Calculated properties

Calculations on Ta₃Sc₆C₆S₂Br [P6₃/mmc] with r2SCAN yield a formation energy of -1.23 eV atom⁻¹. Calculations on CuLiRb₂SeS [Pmm2] with rev-vdW-DF2 yield a formation energy of -0.95 eV atom⁻¹. With PBEsol, we obtain for Ti9C8As2 [P-3m1] a formation energy of -0.85 eV atom⁻¹. Calculations on HfSc₂Rb₂O₆ [P6₃/mcm] with r2SCAN yield a formation energy of -3.19 eV atom⁻¹. Calculations on Lu₂BaTe₄ [Pnma] with r2SCAN+rVV10 yield a formation energy of -1.75 eV atom⁻¹. With r2SCAN+U, we obtain for FeCa₂Li₄SiO₈ [P4̄2m] a formation energy of -2.55 eV atom⁻¹. With r2SCAN, we obtain for RbSc2Ti3N6 [P3m1] a formation energy of -1.71 eV atom⁻¹. Calculations on Mn5Ge3B [P63/mcm] with r2SCAN yield a formation energy of -0.18 eV atom⁻¹. With r2SCAN, we obtain for Pd7Al [Fm-3m] a formation energy of -0.31 eV atom⁻¹. Calculations on BiY₃O₆ [R3̄] with r2SCAN yield a formation energy of -3.15 eV atom⁻¹. With r2SCANh, we obtain for Ti₁₅Ca₁₆TeO₄₈ [P1] a formation energy of -3.36 eV atom⁻¹. With r2SCAN+rVV10, we obtain for In [I4̄3d] a formation energy of 0.00 eV atom⁻¹. Calculations on MgBa₂H₆ [Fm3̄m] with r2SCAN+rVV10 yield a formation energy of -0.57 eV atom⁻¹. Calculations on HgMg₃S₂Br₄ [C2/m] with HSE06 yield a formation energy of -1.37 eV atom⁻¹. Calculations on AlTeI [Pnma] with r2SCAN+rVV10 yield a formation energy of -0.65 eV atom⁻¹. With r2SCAN, we obtain for GdCa₆NaF₁₆ [Cm] a formation energy of -4.13 eV atom⁻¹. Calculations on TcCaSiO₅ [C2/c] with r2SCAN yield a formation energy of -2.67 eV atom⁻¹. With r2SCAN, we obtain for Cs₁₁Sb₃O₁₃ [P1] a formation energy of -1.61 eV atom⁻¹. With r2SCAN, we obtain for Hg₂SiO₄ [Fddd] a formation energy of -1.51 eV atom⁻¹. Calculations on Be₃TeSe₂ [Cmc2₁] with r2SCAN+rVV10 yield a formation energy of -0.75 eV atom⁻¹. With r2SCAN, we obtain for Al₁₂Ni₁₈RbTe₂ [P4/mmm] a formation energy of -0.57 eV atom⁻¹. With vdW-DF-cx, we obtain for BiAsSe3 [R-3] a formation energy of -0.15 eV atom⁻¹. With r2SCAN+rVV10, we obtain for Bi₃Th₅ [P6₃/mcm] a formation energy of -0.52 eV atom⁻¹. With PBEsol, we obtain for Cu₂AgLu₃S₆ [P31m] a formation energy of -1.35 eV atom⁻¹. Calculations on AlGaN₂ [Pna2₁] with r2SCAN yield a formation energy of -1.14 eV atom⁻¹. With r2SCAN, we obtain for B₆O₃N₄ [P6₃/m] a formation energy of -1.79 eV atom⁻¹. Calculations on VB2 [R-3m] with r2SCAN yield a formation energy of -0.68 eV atom⁻¹. As measured, VB2 (P6/mmm) has a formation enthalpy of -203.7 kJ/mol (298 K, phase equilibria). Calculations on ZnLi₂SiTe₂Se₂ [Pc] with r2SCAN+rVV10 yield a formation energy of -0.77 eV atom⁻¹. Calculations on Zn₁₇YCa [R3m] with r2SCAN yield a formation energy of -0.24 eV atom⁻¹. Calculations on Ca₁₇HgSb₆B₆O₁₈ [P31m] with r2SCANh yield a formation energy of -2.55 eV atom⁻¹. With r2SCAN, we obtain for Na₃TeF [Pm3̄m] a formation energy of -1.86 eV atom⁻¹. Calculations on Pb2NiF6 [P42/ncm] with r2SCAN+U yield a formation energy of -2.50 eV atom⁻¹.